First-principles data

r2SCAN run on cotunnite (lead chloride), (010)-oriented surface, 9.0 Å thick finished: surface energy = 0.16 J/m²
PBEsol run on tetragonal SnSi3 (#115), neutral silicon self-interstitial, cell size N_atoms = 32 (remark: doubtful: the moment doesn't fit the electron count, so bands are partly filled on this k-mesh) finished: net spin moment of the cell = 0.672 μB, largest spin moment on one atom = 0.050 μB
MACE-MPA-0+D3(BJ) (machine-learned potential) run on In2Ga3PAs4 (Cm), Si substituting for Ga (site 2 of 3), 1 in 9 finished: substitution energy = 0.97 eV
PBE+U run on rhombohedral NiO (nickel oxide) (#166), nickel-site gold, 1 of 14 replaced finished: theoretical widest gap near the Fermi level = 1.232 eV, theoretical gap between filled and empty levels = 0.000 eV [experimental value: undoped NiO (R-3m): band gap 4.0 eV (powder, O K-edge x-ray emission and absorption)]
LDA run on monoclinic Pb2SnO3 (#11), free-standing 2D crystal, 2 layers thick finished: theoretical smallest direct gap = 1.704 eV
r2SCAN run on ZrS3, sheet finished: mean in-plane Young's modulus of the sheet = 91.90 N/m
PBEsol run on Bi2Te3 (bismuth telluride), tellurium-site bromine (3-fold site) in a sheet, x_Br = 8.33% finished: height between the outermost atoms = 7.378 Å, mean distance from the doped site to its 3 nearest neighbours = 3.045 Å, change in area per atom = 2.247 %
PBE run on thortveitite-type copper pyrophosphate, (110)-oriented surface, 15.6 Å thick (remark: doubtful) finished: net moment = 0.17 μB per atom
PBE+D3(BJ) run on trigonal PtSSe (#164) finished: lattice constant a = 3.672 Å, lattice constant c = 9.521 Å
PBE run on trigonal Na3Ta2NbO9 (#164) (remark: doubtful) finished: hole mass (harmonic mean over directions) = 1.647 m_e
PBEsol run on monoclinic AlIn3Ga2P2Sb4 (#5) finished: volume = 28.4 Å³ per atom
HSE06@PBE run on rutile hafnium oxide, (001)-oriented surface, 4.8 Å thick finished: electron affinity = 1.94 eV [experimental value: HfO2 (phase not stated): electron affinity 2.7 eV]
HSE06@PBE run on monoclinic Al3Ga2P3As2 (#8) finished: theoretical widest gap near the Fermi level = 1.914 eV, theoretical gap between filled and empty levels = 1.914 eV
LDA run on trigonal ZrTe2 (zirconium ditelluride) (#164), free-standing 2D crystal, 2 layers thick finished: work function = 5.14 eV
LDA run on fluorite-type Al2Cu (Fm-3m), (110) surface, 4.1 Å film (remark: doubtful: it includes the strain energy of another functional's geometry) finished: surface energy = 1.46 J/m²
r2SCAN+rVV10 run on Bi2RuFeO6 (R3), Pb substituting for Fe, 1 in 4 (remark: not the ground state) finished: density of states within about 0.4 eV of the Fermi level = 0.272 states/eV per atom, spin polarisation near the Fermi level = -83.75 %, net spin moment of the cell = 20 μB, largest spin moment on one atom = 3.707 μB
PET-OMAD-S (machine-learned potential) run on tetragonal MgAg3 (#139), (100)-oriented surface, 10.2 Å thick finished: surface energy = 1.13 J/m²
PET-OMAD-S+D3(BJ) (machine-learned potential) run on monoclinic PbSbS2Br (#12), sulfur-site arsenic (4-fold site), 1 of 12 replaced finished: substitution energy = 1.62 eV
PET-OMat-S (machine-learned potential) run on trigonal SiSn (#156), neutral silicon vacancy (site 2 of 3), silicon-rich, 24 atoms/cell finished: defect formation energy = 1.39 eV
HSE06 run on tetragonal VNbO4 (#109), (110)-oriented surface, 4.7 Å thick (remark: doubtful: this k-mesh is coarse for a metal) finished: ionization potential = 6.90 eV
rev-vdW-DF2 run on SnBiSbTe4 (R3m), neutral Bi-on-Sb antisite, 28-atom cell finished: mean outward shift of the defect site's first shell of neighbours = 0.046 Å, largest shift of a host atom = 0.062 Å
r2SCAN run on hexagonal TaMoC2 (#187), (11-20)-oriented surface, 8.9 Å thick finished: work function = 4.09 eV
AM05 run on trigonal PbCdSnTe3 (#156) finished: density of states within about 0.2 eV of the Fermi level = 0.065 states/eV per atom
PBE run on hexagonal Ge3Si3N8 (#174), neutral nitrogen vacancy (next to 3 Si), cell size N_atoms = 28 finished: net spin moment of the cell = 1 μB, largest spin moment on one atom = 0.199 μB
PBE+D3(BJ) run on orthorhombic InGaP2 (#31), (110)-oriented surface, 7.1 Å thick (remark: doubtful: it includes the strain energy of another functional's geometry) finished: surface energy = 1.11 J/m²
PET-MAD-S 1.6 (machine-learned potential) run on rhombohedral CdZrS3 (#167) finished: volume = 22.4 Å³ per atom
LDA run on tetragonal Mo4CoPtNi2 (#123) finished: density of states within about 0.4 eV of the Fermi level = 0.959 states/eV per atom, largest spin moment on one atom = 0.000 μB
LDA run on Cu3Al2, (001)-oriented film, thickness ≈ 10 Å, indexed as {103} in the underlying tetragonal cell, Sn substituted for the outermost Al finished: theoretical band gap = 0.00 eV
PBE run on Li4Zn4As3P (P-43m) finished: density = 4.371 g/cm³, mean distance to the nearest neighbour = 2.538 Å, lattice constant a = 5.916 Å, mean distance from P to its 8 nearest neighbours = 2.527 Å, mean distance from As to its 8 nearest neighbours = 2.573 Å
PBEsol run on zinc silicate phase II, (110)-oriented surface, 9.9 Å thick finished: surface energy = 1.00 J/m²
MACE-MPA-0+D3(BJ) (machine-learned potential) run on orthorhombic GeZrO4 (#65) finished: energy of formation = -2.63 eV per atom
r2SCAN+D4 run on cubic MgZnIn4O8 (#216) finished: mean electron mass = 0.24 electron masses